Pt<sub>2</sub>TiS<sub>2</sub>Se<sub>4</sub>, nanosheet / rSCAN (remark: doubtful) / ionization energy: 5.86 eV
α-B(0001) surface, 4.2 Å film / GGA-PBEsol / computed electronic band gap: 0.00 eV; vs experiment: bulk B (β-rhombohedral, R-3m): band gap 1.5 eV (approximate)
Ti<sub>3</sub>Ga<sub>2</sub>Be (P-3m1) / MACE-MPA-0 (machine-learned potential) / cell volume per atom: 14.7 A^3/atom
Pb<sub>3</sub>SnSe<sub>4</sub> (Pm-3m) / TPSS / E<sub>mix</sub> (ref. PbSe and SnSe, both Fm-3m): 5.066 meV per atom
B20 FeSi(001) surface, 4.4 Å film / HSE (remark: doubtful) / ionization energy: 4.84 eV
Sc<sub>3</sub>BTl (Pm-3m) / GGA-PBEsol (remark: doubtful: differences from other cells or methods may come from unequal k-meshes, smearings or other settings) / max. Γ phonon freq. (computed cell): 522.3 cm^-1
CdZn4SSe4 (Cm), neutral Zn vacancy (site 2 of 4), 30-atom cell, from the pure elements / GGA-PBEsol / defect formation enthalpy ΔH<sub>f</sub>: 3.19 eV
Sc4InN5 (R-3m) / GGA-PBEsol / lattice parameter a: 3.198 angstrom / lattice constant c: 38.85 angstrom
MoW<sub>2</sub>Si<sub>6</sub> (Fmmm) / MACE-MPA-0 (machine-learned potential) / lowest optical-branch frequency at the BZ center (negative for an imaginary mode): 118.1 cm^-1
Cd<sub>4</sub>Se<sub>3</sub>Te (Pmm2) / HSE06@PBE / computed electronic band gap: 1.01 eV
WSeTe (P-6m2), neutral vacancy on the tellurium sublattice (V<sub>Te</sub>), 24-atom cell, from the pure elements / DFT-LDA (remark: doubtful: it includes the strain energy of another functional's geometry) / defect formation enthalpy ΔH<sub>f</sub>: 2.60 eV
CoNiSi4 (R-3m), neutral Co-on-Ni antisite, 24-atom cell, from the pure elements / MACE-MPA-0 (machine-learned potential) / defect formation enthalpy ΔH<sub>f</sub>: -0.39 eV
Nb<sub>3</sub>Ta<sub>2</sub>N<sub>5</sub> (Amm2), carbon atom occupying a nitrogen lattice site (C<sub>N</sub>) (site 1 of 3), 10% C / vdW-DF-C09 (remark: doubtful) / electronic density of states near the Fermi level (within about 0.4 eV): 0.218 states/eV per atom
NaH (I4/mmm), neutral vacancy on the sodium sublattice (V<sub>Na</sub>), under +1% of biaxial strain in the (001) plane, 32-atom cell / GGA-PBE / average outward breathing displacement of the defect's nearest neighbours: 0.174 angstrom / greatest distance moved by any host atom: 0.185 angstrom
SnSSe (P3m1), neutral Se vacancy (site 2 of 3), 36-atom cell / PBE+D3(BJ) / average outward breathing displacement of the defect's nearest neighbours: 0.005 angstrom / greatest distance moved by any host atom: 0.643 angstrom
Al<sub>3</sub>Co<sub>2</sub>(100) surface (C2/m), 7.4 Å film / GGA-PBE (remark: doubtful: the cells may differ in a second way, such as a distortion that only some of them made, so their differences needn't come from the stated change) / electronic density of states near the Fermi level (within about 0.2 eV): 0.586 states/eV per atom
NiPtCoFe (R3m) / GGA-PBE / net magnetic moment μ: 1.36 μB per atom; vs experiment: Fe0.25Co0.25Ni0.25Pt0.25 (alloy, Fm-3m): saturation moment per atom 1.456 μB (50 K, isothermal magnetization curve)
RbCsH<sub>2</sub>(11-20) surface (R-3m), 4.3 Å film / GGA-PBEsol / conduction band minimum below the vacuum level: 0.82 eV
W2Mo3 (C2/m), (100) surface, 12.9 Å film / GGA-PBE / work function Φ: 4.11 eV
LiAlH4 (P-43m), (110) surface, 5.7 Å film / AM05 / ionization energy: 6.85 eV
HfTaNbC3 (I4mm), neutral C interstitial, 30-atom cell / GGA-PBEsol / electronic density of states near the Fermi level (within about 0.4 eV): 0.283 states/eV per atom
SnGe<sub>3</sub>Se<sub>4</sub> (P2<sub>1</sub>/m), nanosheet, 1 layer / rev-vdW-DF2 / cleaving energy: 0.45 J/m2
Bi<sub>4</sub>SeS (P-3m1) / PBE+D3(BJ) / lattice parameter a: 4.136 angstrom / lattice constant c: 23.77 angstrom
NbTaN<sub>2</sub>(100) surface (Imm2), 7.3 Å film / DFT-LDA / average nearest-neighbor distance: 2.116 angstrom / slab thickness d between the centres of the outermost atoms: 5.688 angstrom / smallest interatomic separation: 2.024 angstrom